Calculated properties

* SnGe<sub>2</sub>SiO<sub>8</sub> (Pmmm): MACE-MPA-0 (machine-learned potential) transverse speed of sound in a polycrystal 4.574 km/s, elastic Debye temperature 702.5 K
* dicesium trisulfide (Cmc2<sub>1</sub>): GGA-PBEsol transverse speed of sound in a polycrystal 1.342 km/s, elastic Debye temperature 138.7 K
* AlB4N5 (R3m): GFN1-xTB (tight binding) transverse speed of sound in a polycrystal 7.927 km/s, elastic Debye temperature 1368 K
* In<sub>2</sub>AlP<sub>3</sub> (P3m1): GGA-PBEsol transverse speed of sound in a polycrystal 2.957 km/s, elastic Debye temperature 342.0 K
* zirconium germanate (Cmmm): GGA-PBEsol transverse speed of sound in a polycrystal 4.094 km/s, elastic Debye temperature 606.7 K
* cubic indium(III) nitride: DFT-LDA transverse speed of sound in a polycrystal 2.812 km/s, elastic Debye temperature 378.3 K [expt.: InN (P63mc): Debye temperature = 660 K (calorimetric, fit over narrow temperature range, heat capacity Debye fit)]
* Hf2SrBaO6 (Cmmm, no. 65): GGA-PBEsol transverse speed of sound in a polycrystal 3.572 km/s, elastic Debye temperature 490.3 K
* ordered AlAs<sub>0.5</sub>Sb<sub>0.5</sub> (P3m1): DFT-LDA transverse speed of sound in a polycrystal 2.933 km/s, elastic Debye temperature 331.0 K
* BaSnTi<sub>2</sub>O<sub>6</sub> (Amm2): WC transverse speed of sound in a polycrystal 3.222 km/s, elastic Debye temperature 454.1 K
* GaAl2AsSb2 (P3m1): GGA-PBE transverse speed of sound in a polycrystal 2.695 km/s, elastic Debye temperature 293.9 K
* bcc antimony: r²SCAN transverse speed of sound in a polycrystal 1.778 km/s, elastic Debye temperature 198.3 K [expt.: Sb (rhombohedral, R-3m): Debye temperature = 211 K; Sb (α-As type, R-3m): transverse speed of sound = 1800 m/s]
* B<sub>3</sub>AlP<sub>3</sub>Sb (Amm2): GGA-PBE transverse speed of sound in a polycrystal 3.958 km/s, elastic Debye temperature 527.6 K
* In<sub>6</sub>P<sub>5</sub>As (C222): GGA-PBE transverse speed of sound in a polycrystal 2.529 km/s, elastic Debye temperature 279.8 K
* CSi<sub>2</sub>O<sub>6</sub> (C2): GGA-PBE transverse speed of sound in a polycrystal 4.803 km/s, elastic Debye temperature 715.2 K
* GeScBiTe<sub>4</sub> (Cmme): PET-OMat-S (machine-learned potential) transverse speed of sound in a polycrystal 1.914 km/s, elastic Debye temperature 199.8 K
* AgLiS (Cmcm): GGA-PBEsol transverse speed of sound in a polycrystal 1.333 km/s, elastic Debye temperature 168.8 K
* ordered W<sub>0.5</sub>Mo<sub>0.5</sub> (Cmmm): r²SCAN transverse speed of sound in a polycrystal 3.097 km/s, elastic Debye temperature 411.1 K
* SnBi2Se4 (Cccm): GFN1-xTB (tight binding) transverse speed of sound in a polycrystal 2.143 km/s, elastic Debye temperature 242.2 K
* ordered Mg<sub>0.5</sub>Zn<sub>0.5</sub>Se (Pmc2<sub>1</sub>): DFT-LDA transverse speed of sound in a polycrystal 2.108 km/s, elastic Debye temperature 244.7 K
* ordered Si<sub>0.5</sub>Ge<sub>0.5</sub> (P6<sub>3</sub>/mmc): DFT-LDA transverse speed of sound in a polycrystal 2.516 km/s, elastic Debye temperature 324.8 K
* Al<sub>3</sub>PAs<sub>2</sub> (P3m1): r²SCAN+rVV10 transverse speed of sound in a polycrystal 3.760 km/s, elastic Debye temperature 444.6 K
* HgZn3SeSTe2 (Cm, no. 8): GGA-PBE transverse speed of sound in a polycrystal 1.891 km/s, elastic Debye temperature 209.4 K
* monoclinic hafnium dioxide: GGA-PBEsol transverse speed of sound in a polycrystal 3.186 km/s, elastic Debye temperature 471.1 K [expt.: Debye temperature = 484 K (polycrystal, from elastic constants, from sonic-resonance elastic moduli)]
* In<sub>3</sub>P<sub>2</sub>As (I-4m2): GGA-PBE transverse speed of sound in a polycrystal 2.391 km/s, elastic Debye temperature 262.1 K
* SnSi5C6 (P3m1): GGA-PBE transverse speed of sound in a polycrystal 6.219 km/s, elastic Debye temperature 906.0 K
* YIn<sub>4</sub>N<sub>5</sub> (C2/m): GGA-PBEsol transverse speed of sound in a polycrystal 3.487 km/s, elastic Debye temperature 492.1 K
* TiMoN<sub>2</sub> (P-6m2): PET-OMat-S (machine-learned potential) transverse speed of sound in a polycrystal 5.040 km/s, elastic Debye temperature 774.4 K
* silicon: MACE-MPA-0 (machine-learned potential) transverse speed of sound in a polycrystal 4.641 km/s, elastic Debye temperature 561.9 K [expt.: transverse speed of sound = 5.33 km/s, Debye temperature = 647 K (calorimetric, low-temperature limit, T to 0 K)]
* KSrZrNbO<sub>6</sub> (P4/nmm): MACE-MPA-0 (machine-learned potential) transverse speed of sound in a polycrystal 4.060 km/s, elastic Debye temperature 557.1 K
* TiSi (Cmmm): GGA-PBE transverse speed of sound in a polycrystal 3.314 km/s, elastic Debye temperature 452.0 K
* Al5InP6 (P31m): GGA-PBEsol transverse speed of sound in a polycrystal 3.829 km/s, elastic Debye temperature 459.5 K
* anti-NiAs-type niobium mononitride: GGA-PBE transverse speed of sound in a polycrystal 4.723 km/s, elastic Debye temperature 704.0 K [expt.: NbN (hexagonal epsilon-NbN, P63/mmc): transverse speed of sound = 4.91 km/s (ceramic, 300 K, ultrasonic interferometry); NbN (phase not stated): Debye temperature = 309 K]